DFT results

According to r2SCAN, a neutral Se vacancy defect (site 2 of 3) in Pb₅SSe₃Te [Cm] (periodic cell with 30 atoms) has a mean radial shift ⟨Δr⟩ of the defect's first neighbours (negative if inward) of -0.043 angstrom and a displacement d_max of the most displaced host atom of 0.284 angstrom.

According to PBEsol, a neutral Al vacancy defect (7-fold site) in CaY₂Cu₂Al₇ [C2/m] (periodic cell with 36 atoms) has a DOS within ~0.4 eV of EF of 0.462 states/eV per atom.

According to LDA, a Fe-on-vanadium substitution in A15 V₃Au (substitution level 1/24) (remark: doubtful) has a net spin magnetization integrated over the cell of 1.106 μB.

At the PBEsol level, a Sb-on-P substitution (next to 3 Al and 1 In) in InAl₃P₂As₂ [Cm] (substitution level 1/8) (remark: doubtful: it relaxed to a cell whose proportions differ from the given one's by over 8%) shows a substitutional energy of 0.96 eV.

At the HSE12 level, a (101̄0)-oriented slab of Y₃Ni₂CuAl₃ (thickness ≈ 12 Å, indices referred to the ordered cell) shows a theoretical electronic band gap of 0.00 eV.

According to r2SCAN, Sc₃Ir₂Zn [P4/mmm] has a length of lattice vector a of 3.204 angstrom and a c-axis length of 10.03 angstrom.

According to WC, a 2D sheet of silicon disulfide (SiS₂) has an electron affinity of 5.14 eV.

According to LDA, the NaHClBr(010) surface [Cm] (8.8 Å thick) has an electron affinity of 2.54 eV.

At the PBEsol level, the double perovskite Ba₂CaTeO₆(110) surface (11.8 Å thick) shows a specific surface energy of 1.11 J m⁻².

At the PET-OMat-S+D3(BJ) (machine-learned potential) level, wakefieldite (yttrium orthovanadate) shows a volume of 13.5 Å³ per atom. Measurements on it find a volume of 13.28 Å³/atom (diffraction).

At the PBEsol+DMFT level, Ta₄VC₄ [I4/m] shows a largest long-lived d-shell local moment in the paramagnetic state of 0.368 μB, a largest instantaneous d-shell magnetic moment of 1.819 μB and a quasiparticle mass renormalization of 1.205.

According to PBEsol, a S-on-N substitution in epsilon-tricobalt nitride (substitution level 1/6) has a DOS within ~0.4 eV of EF of 1.236 states/eV per atom, a spin polarisation of the electronic states near the Fermi level of -42.96 %, a net spin magnetization integrated over the cell of 14.38 μB and a maximum atom-resolved spin moment of 0.915 μB.